Computed values

According to DFT-PBEsol, Pb6Zn4Se2TeS7 (space group Pm) has a V/N of 25 Å³ per atom. At the MACE-MPA-0 (machine-learned potential) level, InN (space group F-43m) (at 5 GPa) shows a V/N of 16 Å³ per atom. Experimentally, InN (P63mc) at ambient pressure has a volume of 15.39 Å³/atom (diffraction). According to DFT-PBEsol, CaPdSi2Ge (space group I4mm) has a V/N of 18 Å³ per atom. At the r2SCAN+D3(BJ) level, C16H11ClO (space group P1) (under uniaxial strain of +2.25% in the [010] direction) shows a V/N of 10 Å³ per atom. In experiments on unstrained C16H11ClO (P1), the volume is 10.22 Å³/atom (100 K, diffraction). According to DFT-r2SCAN, TiHf2NbO8 (space group C222) has a V/N of 13 Å³ per atom. According to DFT-HSE06, PtSn4 (space group Ccce) has a V/N of 24 Å³ per atom. Measurements on PtSn4 (Ccce) find a volume of 23.39 Å³/atom (diffraction). At the DFT-PBEsol level, Pd2As (space group Cmc21) ((001) plane strained biaxially by -1.2%) shows a V/N of 15 Å³ per atom. Experiment gives unstrained Pd2As (Cmc21) a volume of 14.98 Å³/atom (diffraction). According to DFT-r2SCAN, GeSn6C (space group R3m) (at 8 GPa) has a V/N of 26 Å³ per atom. According to PET-MAD-S 1.6+D3(BJ) (machine-learned potential), TeI4 (space group I41/amd) (+0.75% uniaxial strain along [001]) has a V/N of 42 Å³ per atom. At the PET-OMat-S (machine-learned potential) level, CuInSe2 (space group Ima2) (Ima2 atomic arrangement) shows a V/N of 25 Å³ per atom. In the lab, CuInSe2 (I-42d) shows a volume of 24.30 Å³/atom (293 K, diffraction). At the r2SCAN+D3(BJ) level, TaSn3S7Te (space group P3m1) shows a V/N of 23 Å³ per atom. According to DFT-r2SCAN, VMo2NbS8 (space group P2/m) has a V/N of 18 Å³ per atom. According to DFT-r2SCAN, La5CoSn (space group P4/mmm) ((001) plane strained biaxially by -1.2%) has a V/N of 29 Å³ per atom. According to PET-MAD-S 1.6+D3(BJ) (machine-learned potential), CO2 (space group Pbcn) (-0.75% biaxial strain in the (100) plane) has a V/N of 14 Å³ per atom. Experiment gives unstrained CO2 (Pa-3) a volume of 14.82 Å³/atom (150 K, diffraction). At the SevenNet-l3i5 (machine-learned potential) level, Cs2CdSnTeSe3 (space group Cm) shows a V/N of 38 Å³ per atom. According to DFT-PBEsol, Cu6BiSn (space group P-6m2) has a V/N of 15 Å³ per atom. At the HSE06+D3(BJ) level, C2H6N10O2 (space group P-1) (at 4 GPa) shows a V/N of 8 Å³ per atom. In experiments on C2H6N10O2 (P-1) at ambient pressure, the volume is 8.77 Å³/atom (298 K, diffraction). According to DFT-HSE06, W3MoO12 (space group I4mm) (under uniaxial strain of +1.2% in the [100] direction) has a V/N of 14 Å³ per atom. According to rev-vdW-DF2, Ti6PtIn (space group Pm-3) (at 3 GPa) has a V/N of 16 Å³ per atom. According to MACE-MPA-0 (machine-learned potential), Ir5Ni (space group Amm2) (external pressure of 2 GPa) has a V/N of 14 Å³ per atom. At the DFT-PBEsol level, Nb2Ta4Mo3 (space group P-3m1) shows a V/N of 17 Å³ per atom. At the PET-MAD-S 1.6 (machine-learned potential) level, AgAuZnSiTe4 (space group I-4) shows a V/N of 30 Å³ per atom. According to PET-MAD-S 1.6 (machine-learned potential), CuAg3Cd2Ge2S2Te6 (space group P1) (external pressure of 2 GPa) has a V/N of 28 Å³ per atom. According to PET-MAD-S 1.6 (machine-learned potential), LuAuTe2 (space group R-3m) has a V/N of 27 Å³ per atom. According to SevenNet-l3i5 (machine-learned potential), Nb2Ni2Zn3 (space group C2/m) (under uniaxial strain of -1% in the [010] direction) has a V/N of 14 Å³ per atom. According to DFT-HSE06, Sr3Rh7Cu2 (space group R-3m) (external pressure of 10 GPa) has a V/N of 17 Å³ per atom. According to r2SCAN+rVV10, TaVB4 (space group Pmma) has a V/N of 8 Å³ per atom. At the DFT-PBEsol level, Pt4Te (space group P-421c) shows a V/N of 17 Å³ per atom. At the DFT (LDA) level, AuAgBr6 (space group P312) shows a V/N of 25 Å³ per atom. At the DFT-PBEsol level, Co4Pd4PtRu4 (space group I4/m) shows a V/N of 13 Å³ per atom. At the SevenNet-l3i5 (machine-learned potential) level, HfZn (space group P4/nmm) (remark: doubtful: it relaxed to a cell whose proportions differ from the given one's by over 8%) shows a V/N of 18 Å³ per atom. According to BEEF-vdW, C22H14N2 (space group P21/c) (external pressure of 1 GPa) has a V/N of 9 Å³ per atom. In the lab, C22H14N2 (P21/c) at ambient pressure shows a volume of 9.59 Å³/atom (293 K, diffraction).